Computed values

Q: What does PBEsol give for Pb3GeS3Se (space group R3m) (remark: doubtful: the gap is so narrow that the bands may be crossed or inverted)?
A: The theoretical E<sub>g</sub>^dir is 0.083 eV.

Task: estimate the r2SCAN+rVV10 result for La3CoSn (space group Pm-3m) (+1.6% biaxial strain in the (111) plane).
Answer: electronic DOS in a window of about ±0.2 eV centered on the Fermi energy 0.690 states/eV per atom

Q: What does PBEsol give for BaMgOPo (space group P6<sub>3</sub>mc)?
A: The K<sub>0</sub> is 41 GPa.

Q: What does MACE-MPA-0 (machine-learned potential) give for Ni<sub>2</sub>AgAl<sub>3</sub> intermetallic (space group Cmmm) (remark: without LO-TO splitting)?
A: The top zone-centre optical mode is 336 cm-1.

Task: estimate the r²SCAN result for Ba<sub>2</sub>InO<sub>3</sub>Cl (space group P4/nmm) (remark: without LO-TO splitting).
Answer: top zone-centre optical mode 575 cm-1

Task: estimate the PBEsol result for sodium cadmium orthophosphate (space group I-4) (-3% isotropic strain within the (100) plane).
Answer: average volume per atom 15 A^3/atom
As measured, unstrained NaCdPO4 (Pna21) has a volume of 12.71 Å³/atom (diffraction).

Task: estimate the HSE06 result for the hafnium zirconium molybdenum silicide HfZrMo<sub>2</sub>Si<sub>2</sub> (space group Cm).
Answer: electronic DOS in a window of about ±0.2 eV centered on the Fermi energy 0.378 states/eV per atom

Task: estimate the HSE06 result for the calcium iridium arsenide Ca<sub>2</sub>Ir<sub>3</sub>As (space group R-3m).
Answer: electronic DOS in a window of about ±0.2 eV centered on the Fermi energy 0.325 states/eV per atom, polycrystalline shear modulus in the Voigt-Reuss-Hill approximation 63.95 GPa, Young's modulus E in the Hill approximation 168.9 GPa, elastic modulus C<sub>11</sub> 275.9 GPa, elastic modulus C<sub>12</sub> 98.73 GPa and elastic modulus C<sub>13</sub> 99.35 GPa